Calculated properties

Calculations on chalcopyrite ZnGeSb2 with HSE06+D3 yield an atomic volume of 27 A^3/atom.

With r2SCAN, we obtain for Zr6PdZn [Pm-3] an atomic volume of 21 A^3/atom.

Experiment gives FeO (R-3m) a volume of 10.04 Å³/atom (12 K, diffraction). With r2SCAN+U, we obtain for FeO [P-1] an atomic volume of 10 A^3/atom.

Calculations on MgNb2B6 [P6/mmm, No. 191] with r2SCAN yield an atomic volume of 9 A^3/atom.

Calculations on ScSb5O9 [Cm, No. 8] with r2SCAN+rVV10 yield an atomic volume of 15 A^3/atom.

With r2SCAN, we obtain for Sc3CS2 [Immm, No. 71] an atomic volume of 16 A^3/atom.

In experiments on KAuO2 (Pmmm), the volume is 15.75 Å³/atom (diffraction). Calculations on KAuO2 (potassium aurate) [Pmmm, No. 47] with r2SCAN yield an atomic volume of 16 A^3/atom.

Calculations on ZnBeSe2 [I-42d, No. 122] with r2SCAN yield an atomic volume of 20 A^3/atom.

Experiment gives AgF (Fm-3m) a volume of 14.89 Å³/atom (diffraction). Calculations on AgF [F-43m] with r2SCAN yield an atomic volume of 19 A^3/atom.

Calculations on Li2ZrN2 (lithium zirconium nitride) [P-3m1, No. 164] with r2SCAN yield an atomic volume of 10 A^3/atom.

With r2SCAN, we obtain for chalcopyrite CdSnP2 [I-42d] an atomic volume of 26 A^3/atom.

Calculations on Al2BiSb [I-42d, No. 122] with optB86b-vdW yield an atomic volume of 31 A^3/atom.

With r2SCAN, we obtain for MnFe2Ga3 [P4/mmm, No. 123] an atomic volume of 13 A^3/atom.

With r2SCAN, we obtain for Th3AlC3 [P4/mmm] an atomic volume of 19 A^3/atom.

With r2SCAN+U, we obtain for Ni2Mn3O8 [C2/m, No. 12] an atomic volume of 10 A^3/atom.

When NbSe2 (P63/mmc) is measured, the volume is 21.44 Å³/atom (diffraction). With r2SCAN+rVV10, we obtain for 2H-niobium diselenide [P6_3/mmc, No. 194] an atomic volume of 23 A^3/atom.

Experimentally, Sr2In2O5 (Ima2) has a volume of 15.46 Å³/atom (diffraction). Calculations on brownmillerite-type Sr2In2O5 with r2SCANh yield an atomic volume of 15 A^3/atom.

Calculations on SrCaNb2O7 [Cmcm, No. 63] with r2SCAN yield an atomic volume of 14 A^3/atom.

With r2SCAN, we obtain for SrPt2O6 [P-31m] an atomic volume of 14 A^3/atom.

With HSE06, we obtain for Zn2SnSiP4 [I-4, No. 82] an atomic volume of 21 A^3/atom.

Calculations on LaNiCl [R-3m, No. 166] with r2SCAN+rVV10 yield an atomic volume of 25 A^3/atom.

With HSE06, we obtain for YZnPO [R-3m] an atomic volume of 16 A^3/atom.

Calculations on Ca2GeSiN4 [I-42m] with r2SCAN yield an atomic volume of 13 A^3/atom.

Calculations on V3Al2C [P4_132, No. 213] with r2SCAN yield an atomic volume of 12 A^3/atom.